Simulation summary

HfGeO4 [Pmmm] by PBEsol -> B0 215 GPa [expt.: HfGeO4 (I41/a): bulk modulus 242 GPa (high-pressure angle-dispersive powder X-ray diffraction)]
TaCr2Mn [F-43m] by AM05 -> V/N 12.4 Å³ per atom
MoVN [P3m1] by HSE06 -> V/N 11.2 Å³ per atom
Cs2RbKH4 [P4/mmm] by HSE06 -> B0 11 GPa